First-principles data

LaAc2ThP4 (space group P2/m) by r2SCAN+rVV10 => formation enthalpy -1.8 eV/atom
CuSnBi (space group F-43m) by DFT-r2SCAN (remark: metallic, and in good metals electrons carry most of the heat) => Pugh's ductility index (B/G) 7.34, longitudinal elastic wave velocity (v$_{l}$) 2.98 km/s, transverse speed of sound 1.01 km/s, average sound speed v$_{avg}$ 1.15 km/s, Debye temperature (Θ$_{D}$) 118 K, theoretical minimum κ$_{L}$ 0.33 W/m·K
Ba2SrCa (space group Cmmm) by DFT-r2SCAN => barium 5p occupation number per atom 6.0, occupied Ba 5p band centre relative to E$_{F}$ -14.67 eV
PdSi$_{2}$P$_{3}$ (space group Imm2) by DFT-r2SCAN => imaginary part of the interband dielectric function at 0.5 eV 0.16, imaginary part of the interband dielectric function at 0.75 eV 1.3, imaginary part of the interband dielectric function at 1 eV 4.2, imaginary part of the interband dielectric function at 1.25 eV 12, imaginary part of the interband dielectric function at 1.5 eV 12, imaginary part of the interband dielectric function at 2 eV 5.7
Sr$_{2}$TeO$_{5}$ (space group Cmcm) by r2SCAN shifted to the HSE06 gap => zero-frequency electronic refractive index 1.76, high-frequency dielectric constant ε$_{∞}$ 3.09, optical constant n at 589 nm 1.79, long-wavelength refractive-index anisotropy 0.010, birefringence Δn at 589 nm 0.014, Abbe number (ν$_{d}$) 38
Ca2Ni2Ag (space group Immm) by DFT-r2SCAN => imaginary part of the interband dielectric function at 0.5 eV 40, imaginary part of the interband dielectric function at 0.75 eV 29, imaginary part of the interband dielectric function at 1 eV 25, imaginary part of the interband dielectric function at 1.25 eV 22, imaginary part of the interband dielectric function at 1.5 eV 20, imaginary part of the interband dielectric function at 2 eV 16
Ta5GaGe2 (space group I4/mcm) by DFT-r2SCAN => calculated band-gap energy (incl. SOC) 0.00 eV
V$_{5}$Fe (space group Cmmm) by DFT-r2SCAN => lightness in the CIE L*a*b* color space 83, CIE 1976 a* coordinate 0.00, CIELAB b* 7, CIELAB chroma C* 7
C17H38N4O3 (space group P1) by r2SCAN+rVV10 => Pugh's ductility index (B/G) 2.12, longitudinal elastic wave velocity (v$_{l}$) 3.44 km/s, transverse speed of sound 1.85 km/s, average sound speed v$_{avg}$ 2.06 km/s, Debye temperature (Θ$_{D}$) 310 K, theoretical minimum κ$_{L}$ 1.0 W/m·K
Hf3Ru3GeSi2 (space group P-62m) by DFT-r2SCAN => abs. cross section per particle volume (small sphere in water, 400–700 nm) 11 μm²/μm³, abs. cross section per particle volume (small sphere in water, 700–1350 nm) 5.3 μm²/μm³
RbV5S8 (space group Cm) by DFT-r2SCAN => stiffness matrix element C$_{44}$ 47.2 GPa, stiffness matrix element C$_{55}$ 34.7 GPa, stiffness matrix element C$_{66}$ 46.0 GPa, stiffness matrix element C$_{15}$ -0.9 GPa, stiffness matrix element C$_{25}$ 7.3 GPa, stiffness matrix element C$_{35}$ 12.9 GPa
Ta$_{6}$Cr$_{5}$Al (space group Immm) by DFT-r2SCAN => density of states at the Fermi level 0.78 per eV per atom
Pd2CuSn (space group Pmma) by DFT-r2SCAN => lightness in the CIE L*a*b* color space 83, CIE 1976 a* coordinate 0.00, CIELAB b* 7, CIELAB chroma C* 7
CuAl2-type FeSn$_{2}$ by DFT-r2SCAN => V/N 19 Å³/atom [experimental value: volume 18.97 Å³/atom (diffraction)]
La$_{2}$Mg$_{6}$Si$_{3}$ (space group P-62m) by DFT-r2SCAN => formation enthalpy -0.4 eV/atom
CoRh$_{2}$GeO$_{6}$ (space group R3) by r2SCAN+U => cobalt 3d occupation number per atom 7.2, mean energy of the filled cobalt 3d states measured from the valence band edge -3.05 eV, rhodium 4d occupation number per atom 7.3, mean energy of the filled rhodium 4d states measured from the valence band edge -2.19 eV, germanium 4s occupation number per atom 0.7, mean energy of the filled germanium 4s states measured from the valence band edge -8.28 eV